{"formula": "ZrTaRu2", "sg": "P4/mmm", "xc": "r2SCAN", "magnetic moment [Bohr magnetons per atom]": 0.00}
{"formula": "PbS3", "sg": "P21/m", "xc": "HSE06", "computed E_g^dir [eV]": 1.37}
{"formula": "YPd4", "sg": "P4/m", "xc": "r2SCAN", "bulk modulus B [GPa]": 144}
{"formula": "Cs2MnTe2", "sg": "Ibam", "xc": "r2SCAN", "volume [Å³/atom]": 44.3, "experimental value": "volume = 43.20 Å³/atom (diffraction)"}
{"formula": "Ti6GaSb", "sg": "Amm2", "xc": "r2SCAN", "density [g/cc]": 5.81, "energy above the convex hull of competing phases [meV per atom]": 13, "cohesive energy per atom [eV per atom]": 4.57, "density of states at the Fermi energy [per eV per atom]": 0.52}
{"formula": "tetragonal double perovskite Ba2HoTaO6", "xc": "HSE06", "remark": "without spin-orbit coupling", "assured DOS mass m_d* for electrons from HSE06 [m₀]": 1.83, "minimum vertical separation between the two lowest conduction bands near the CBM (HSE06, up to 5 eV) [eV]": 0.00}
{"formula": "Pd3Se2", "sg": "R32", "xc": "r2SCAN", "average interband ε_2 from 800 to 2500 nm": 38.8, "⟨σ_abs⟩/V over the 700–1350 nm band for a small sphere in H₂O [μm² per μm³]": 5.1, "⟨σ_abs⟩/V over the 400–700 nm band for a small sphere in H₂O [μm² per μm³]": 26.3}
{"formula": "ScSi2", "sg": "Cmcm", "xc": "r2SCAN", "density [g/cc]": 3.32, "energy above the convex hull of competing phases [meV per atom]": 73, "cohesive energy per atom [eV per atom]": 4.96, "density of states at the Fermi energy [per eV per atom]": 0.35}
{"formula": "Cd3Se2S", "sg": "Cmc21", "xc": "AMSET without the carriers' screening of phonons (r²SCAN's bands fitted to HSE06's, with spin-orbit coupling)", "μ_n at 600 K from AMSET [cm² V⁻¹ s⁻¹]": 123, "AMSET power factor at 600 K and optimal electron doping [μW/(cm K²)]": 3.7, "AMSET-predicted Seebeck coefficient α at 600 K for 10¹⁹ cm⁻³ electron doping [uV/K]": -154, "peak n-type ZT at 600 K with an assumed lattice thermal conductivity": 0.19, "electron mobility μ_e at 600 K along the second-highest-mobility axis (AMSET) [cm² V⁻¹ s⁻¹]": 119, "polar optical phonon scattering rate of electrons in the pure crystal at 600 K [per ps]": 92.0}
{"formula": "(21-30) AuPb surface", "sg": "P63/mmc", "xc": "r2SCAN", "surface energy per unit area [J m⁻²]": 0.57}
{"formula": "Ag2TiO3", "sg": "C2/c", "xc": "r²SCAN+rVV10", "volume [Å³/atom]": 12.9, "experimental value": "volume = 13.18 Å³/atom (diffraction)"}
{"formula": "Sn3SiO8", "sg": "Immm", "case": "(011) surface", "xc": "r2SCAN", "surface energy per unit area [J m⁻²]": 1.30}